1. K2ClBr (R-3m), -0.5% biaxial strain in the (0001) plane: DFT-PBEsol volume 32.6 Å³ per atom
2. Ga3AlN2As2 (P3m1), at 10 GPa: DFT-PBE volume 15.7 Å³ per atom
3. high-temperature hexagonal cesium copper trichloride (P6_3/mmc): DFT-PBE volume 28.2 Å³ per atom [measured: CsCuCl3 (P6122): volume = 26.94 Å³/atom (diffraction)]
4. SrPbTi2O6 (P4/mmm), -0.75% biaxial strain in the (001) plane: DFT-r2SCAN volume 12.0 Å³ per atom
5. MnCd2ZnO4 (P3m1): PET-OMat-S (machine-learned potential) volume 15.1 Å³ per atom
6. TiHfSiGe (Pmmm): PET-OMAD-S (machine-learned potential) volume 16.4 Å³ per atom
7. Mo2ReS6 (P3m1), pressurized to 1 GPa: PBE+D3(BJ) volume 16.8 Å³ per atom
8. HfZr2TiSi4 (Pm), +3% isotropic strain within the (001) plane: DFT-PBE volume 17.6 Å³ per atom
9. AuBiTe2O8 (P2), pressurized to 4 GPa: SevenNet-0 (machine-learned potential) volume 13.9 Å³ per atom
10. Cs2Ge2Cl3Br3 (P-4m2): DFT-PBEsol volume 30.6 Å³ per atom
11. hexagonal sodium antimonide (P6_3/mmc): CHGNet 0.3.0 (machine-learned potential) volume 30.4 Å³ per atom [measured: volume = 29.48 Å³/atom (diffraction)]
12. Sc4InN5 (C2/m), [100] axis strained uniaxially by +1%: PET-OMat-S (machine-learned potential) volume 11.9 Å³ per atom
13. L12 trinickel aluminide: PET-OMat-S (machine-learned potential) volume 11.2 Å³ per atom
14. Ti6AlSiC4 (P-6m2), -0.75% isotropic strain within the (0001) plane: DFT-PBEsol volume 12.0 Å³ per atom
15. Sb2RuFeO6 (Pmm2): DFT-PBEsol (remark: doubtful) volume 12.7 Å³ per atom
16. MnFe6Pt (P4/mmm): DFT-PBE volume 12.4 Å³ per atom